First-principles data

Task: estimate the DFT-r2SCAN result for Ca₃CdO₈ (No. 3).
Answer: volume 13 Å^3/atom

Task: estimate the DFT-HSE06 result for AgNpO4 (Pbcm).
Answer: theoretical minimum direct band gap 2.09 eV

Q: What does DFT-HSE06 give for AlGa₆Zn₃Ge₃N₁₃ (No. 173)?
A: The theoretical minimum direct band gap is 2.81 eV and the theoretical Eg^SOC is 2.81 eV.

Task: estimate the HSE06, on the structure from r2SCAN, of the electrons alone, at long wavelengths result for W₂O₇ (No. 82).
Answer: index of refraction 2.051 and birefringence Δn 0.005

Task: estimate the HSE06, with the vacuum from r2SCAN+rVV10 result for the (010) surface of TlYMgS3 (Cmcm).
Answer: HSE06 ionization potential of the most stable surface 5.46 eV

Task: estimate the G₀W₀@r2SCAN (with r2SCAN's spin-orbit coupling added) result for ordered Mg₀.₅Zn₀.₅As₂ (No. 22).
Answer: theoretical min. direct gap (G0W0, incl. SOC) 1.90 eV and theoretical Eg,dir − Eg (G0W0+SOC) 0.00 eV

Task: estimate the r2SCAN+D4 result for Bi2Pt3Te4 (P-3m1).
Answer: bulk elastic modulus 55 GPa

Q: What does r2SCAN+rVV10 give for Mg₃BiI₃ (No. 214)?
A: The E_form is -0.8 eV atom⁻¹.

Task: estimate the DFT-r2SCAN result for Mg₃CuYS₅ (No. 12).
Answer: volume 18 Å^3/atom

Task: estimate the r2SCAN+rVV10 result for Sn₃TiO₈ (No. 13).
Answer: E_form -2.3 eV atom⁻¹

Task: estimate the the study of doping limits (r2SCAN, against HSE06's band edges) result for orthorhombic perovskite barium zirconium trisulfide.
Answer: p-type Fermi-level pinning energy above the valence-band maximum -0.08 eV and n-type pinning energy below the CBM -0.87 eV

When FeAsO4 (P21/c) is measured, the ordered moment is 4.01 μB (for Fe, 4.2 K, time-of-flight neutron powder diffraction).
Q: What does r2SCAN+rVV10 give for iron(III) arsenate (No. 152)?
A: The largest atomic magnetic moment is 3.73 Bohr magnetons, the volume magnetization μ0M is 0.00 T and the min(E_non-FM) − EFM is -20 meV per magnetic atom.

Q: What does DFT-HSE06 give for praseodymium dititanate (No. 227) (remark: 4f levels left out)?
A: The theoretical bandgap is 4.5 eV.

Q: What does r2SCAN+rVV10 give for ordered SnSe₀.₇₅S₁.₂₅ (No. 8)?
A: The shear modulus is 29 GPa and the E-modulus is 71 GPa.

Task: estimate the r2SCAN+rVV10 result for ordered In₀.₅Al₀.₅P (No. 115).
Answer: crystallographic density Dx 3.71 g/cm3, formation energy ΔEcp relative to the most competing phases 14 meV atom⁻¹ and cohesive energy of the solid 3.90 eV atom⁻¹

Task: estimate the rev-vdW-DF2 result for GaCuBa₂ (No. 194).
Answer: theoretical bandgap 0.0 eV